DFT results

According to PET-MAD-S 1.6 (machine-learned potential), Li4Mg2Cd2Bi3Sb in #42 has an incompressibility of 37 GPa.
At the r2SCAN level, KTlTeSe4 in Cm (+1.6% biaxial strain in the (001) plane) shows a lowest zone-center optical phonon frequency (negative if imaginary) of 29.63 1/cm.
At the r2SCAN level, ScSi2NbO8 in #119 shows a formation enthalpy of -3.15 eV/atom.
According to HSE06+BSE, MgGeN2 in R-3m (+3% biaxial strain in the (10-10) plane, other dimensions held) has a RI at 589 nm (incl. excitons) of 2.610.
At the r2SCAN level, CsSrIrH6 in F-43m (on the lattice of CsBaIrH6) (remark: without LO-TO splitting) shows a highest optical phonon frequency at Γ of 1995 1/cm.
At the vdW-DF-cx level, Ir4Tl4AlB in #12 shows an average DOS within approximately ±0.2 eV of the Fermi level of 0.377 states/eV per atom.
According to r²SCAN+D3(BJ), PoCl in C2/m (+2.25% biaxial strain in the (001) plane) has an a-axis lattice constant of 14.01 Å, a unit-cell edge length b of 4.342 Å, a unit-cell parameter c of 10.23 Å, a volumetric mass density of 6.362 g/cm3, a mean nearest-neighbor separation of 2.755 Å and a minimum first-shell distance around Po of 2.557 Å.
At the r2SCAN level, Sc3Ni2Zn in #123 shows an average DOS within approximately ±0.2 eV of the Fermi level of 0.621 states/eV per atom.
According to WC, SrMnGe in #129 (uniaxially strained by -1% along [001]) has an average DOS within approximately ±0.2 eV of the Fermi level of 0.681 states/eV per atom, a spin polarisation near the Fermi level of -29.25 % and a maximum spin magnetic moment on a single atom of 2.208 μ_B. In the lab, unstrained SrMnGe (P4/nmm) shows an ordered moment of 3.29 μB (powder, for Mn, neutron diffraction).
According to PBEsol, NaPtPS2O2 in #46 has an incompressibility of 21 GPa.
At the HSE06 level, Ta2V3Al in R-3m shows an average DOS within approximately ±0.4 eV of the Fermi level of 0.796 states/eV per atom and a Γ-point frequency of the computational cell's topmost phonon branch of 462.0 1/cm.
At the r2SCAN level, magnesium metasilicate post-perovskite in #63 (uniaxially strained by +1% along [010]) shows an a-axis lattice constant of 2.683 Å, a unit-cell edge length b of 9.171 Å, a unit-cell parameter c of 6.637 Å, a volumetric mass density of 4.083 g/cm3, a mean nearest-neighbor separation of 1.846 Å and a minimum first-shell distance around Mg of 2.033 Å. As measured, unstrained MgSiO3 (phase not stated) has a density of 3.192 g/cm³ (298 K).